MgAl4 [No. 12]
functional: PET-OMAD-S (machine-learned potential)
volume: 17.3 Å³/atom

NaCrSe2 [No. 166]
functional: DFT (PBEsol)
volume: 20.2 Å³/atom
measured: volume = 20.50 Å³/atom (300 K, diffraction)

NbMoS4 [No. 31]
functional: DFT (PBEsol)
volume: 17.4 Å³/atom

rock-salt ZrC [Fm-3m]
functional: r2SCAN+D3(BJ)-ATM
volume: 13.0 Å³/atom
measured: volume = 12.98 Å³/atom (298 K, diffraction)

Be2PI [No. 160]
functional: PET-MAD-S 1.6+D3(BJ) (machine-learned potential)
volume: 20.1 Å³/atom

Sc2O3 [R-3c]
functional: DFT (PBEsol)
volume: 11.5 Å³/atom
measured: Sc2O3 (Ia-3): volume = 11.96 Å³/atom (diffraction)

PtS2 [No. 205]
functional: DFT (r2SCAN)
volume: 16.8 Å³/atom
measured: PtS2 (P-3m1): volume = 18.26 Å³/atom (diffraction)

Mg3P2 [P-3m1]
functional: SevenNet-0 (machine-learned potential)
volume: 19.6 Å³/atom
measured: Mg3P2 (Pn-3m): volume = 20.75 Å³/atom (diffraction)